Computed values

Compound, Space group, System, Functional, Result, lab value
GeS (germanium(II) sulfide), R-3m, -, r2SCAN+D4, D_calc 4.06 g/cm^3; formation energy with respect to competing phases 40 meV atom⁻¹, GeS (amorphous): density 3.31 g/cm³
ClFGe(201) slab, Pnma, -, r2SCAN+D4, surface formation energy 0.21 J m-2, -
CaFe2KNa2O12P3, C2/c, -, r2SCAN+U, ΔE_f -2.50 eV per atom, -
B12Nb, Fm-3m, -, r²SCAN, shear modulus μ 204 GPa; E 478 GPa, -
K2Pd3Te4, Fddd, "start: r²SCAN, carriers: electrons", G₀W₀@r2SCAN, "m_e* (G0W0, lightest direction) 0.48 m₀; electron effective mass m* from one-shot GW along the axis of largest mass 0.70 m₀; assured electron density-of-states effective mass (G0W0) 1.40 m₀; N_v*K* (electrons, G_0W_0) 4; assured n-type complexity factor calculated with G0W0 4", -
chalcopyrite manganese germanium phosphide, -, -, r²SCAN, maximum local magnetic moment 3.92 μB; net magnetization 0.00 T; E(lowest non-FM order) − E(FM) -195 meV per magnetic atom, -
FNa4, Cmcm, -, r²SCAN, cell volume per atom 29.1 A^3/atom, -
CuAlS2 (copper aluminium disulphide), Pmc2_1, -, HSE, cell volume per atom 18.7 A^3/atom, CuAlS2 (I-42d): volume 18.38 Å³/atom (diffraction)
Au3CuSi2Te8Zn2, P2, -, HSE, magnetic moment 0.00 μB/atom, -
BeHgTe2, Pna2_1, -, r2SCAN+rVV10, shear modulus μ 24 GPa; E 63 GPa, -
As8Cd2Cl12Hg13, P2_1/c, -, r2SCAN+rVV10, ΔE_f -0.63 eV per atom, -
GaTaO4 (gallium orthotantalate), Pnc2, (001)-oriented surface, r²SCAN, surface formation energy 1.17 J m-2, -
BaFeMoO6Pb, R3m, -, r²SCAN, ΔE_f -2.12 eV per atom, -
NdO4Sr3, Pm-3m, -, r²SCAN, polarised reflectance contrast ΔR at 633 nm 0 points; average interband ε_2 from 800 to 2500 nm 0.3; mean absorption cross section per unit volume of a small sphere in water at wavelengths from 700 to 1350 nm 42.0 μm² per μm³; mean absorption cross section per unit volume of a small sphere in water at wavelengths from 400 to 700 nm 11.1 μm² per μm³, -
C3Nb2Ti(100) slab, I4_1/amd, -, r²SCAN, workfunction 3.64 eV, -
TlI3 (thallous triiodide), P-3c1, -, r2SCAN+rVV10, ΔE_f -0.37 eV per atom, -